Calculated properties

formula & space group & case & functional & remark & volume [Å³/atom] & observed \\
\hline
wurtzite InAs & - & -1% biaxial strain in the (0001) plane & PET-OMat-S+D3(BJ) (machine-learned potential) & - & 28 & unstrained InAs (F-43m): volume = 27.79 Å³/atom (diffraction) \\
ScYAl2O6 & Imm2 & - & PBEsol & - & 10 & - \\
ordered Hf0.25Zr0.5Ti0.25O2 & C222, orthorhombic & -2% uniaxial strain along [100] & r2SCAN & - & 13 & - \\
orthorhombic perovskite CoYO3 & - & - & PBE+U & - & 10 & - \\
ordered Ga0.5Al0.5As0.5Sb0.5 & P3m1, trigonal & - & CHGNet 0.3.0 (machine-learned potential) & - & 26 & - \\
L12 FePt3 & - & - & revPBE & not the ground state & 15 & volume = 14.42 Å³/atom (diffraction) \\
TiO2 & P6222 & -3% biaxial strain in the (11-20) plane & GFN1-xTB (tight binding) & - & 17 & unstrained TiO2 (P42/mnm): volume = 10.39 Å³/atom (diffraction) \\
CuAgBr2 & P-4m2, tetragonal & - & PBE+D4 & - & 24 & - \\
HfTi2CN2 & Imm2, orthorhombic & +0.5% uniaxial strain along [100] & PBEsol & - & 10 & - \\
Al5GaAs6 & Pmm2, orthorhombic & -3% biaxial strain in the (001) plane & GFN1-xTB (tight binding) & - & 21 & - \\
AlB3N4 & Pmm2, orthorhombic & - & PBE+D3(BJ) & - & 10 & - \\
In4Au & Ccce, orthorhombic & - & PBEsol & - & 24 & - \\
Nb3Ta3CN5 & Cm, monoclinic & +1.6% biaxial strain in the (001) plane & PBEsol & - & 11 & - \\
ordered RbCl0.5Br0.5 & P4/mmm, tetragonal & +1.5% biaxial strain in the (001) plane & PET-OMAD-S (machine-learned potential) & - & 32 & - \\
TiLaKO4 & P4/nmm, tetragonal & +2% biaxial strain in the (001) plane & PBEsol & - & 14 & unstrained TiLaKO4 (P4/nmm): volume = 14.20 Å³/atom (298 K, diffraction) \\
WSSe & P-3m1, trigonal & -2.4% uniaxial strain along [1-100] & PET-MAD-S 1.6+D3(BJ) (machine-learned potential) & - & 19 & - \\
HgPb3S2Te2 & P4/mmm, tetragonal & - & MACE-MPA-0 (machine-learned potential) & - & 31 & - \\
GeSc3SbS7 & P3m1 & - & LDA & - & 20 & - \\
CaSi & P6_3/mmc, hexagonal & - & PBE & - & 25 & CaSi (Cmcm): volume = 24.22 Å³/atom (diffraction) \\
α-AgF2 & - & - & PBE+D3(BJ) & - & 14 & volume = 13.80 Å³/atom (diffraction) \\
Ta2CN & Pmmn, orthorhombic & - & PBE & - & 11 & - \\
ReTiS2Se2 & Pm, monoclinic & - & PBE+D3(BJ) & - & 19 & - \\
spinel CdIn2O4 & Fd-3m & -0.75% biaxial strain in the (001) plane & PBEsol & - & 14 & unstrained CdIn2O4 (Fd-3m): volume = 13.75 Å³/atom (diffraction) \\
Ga4NiFeLa2 & Amm2, orthorhombic & - & PET-OMat-S (machine-learned potential) & - & 20 & - \\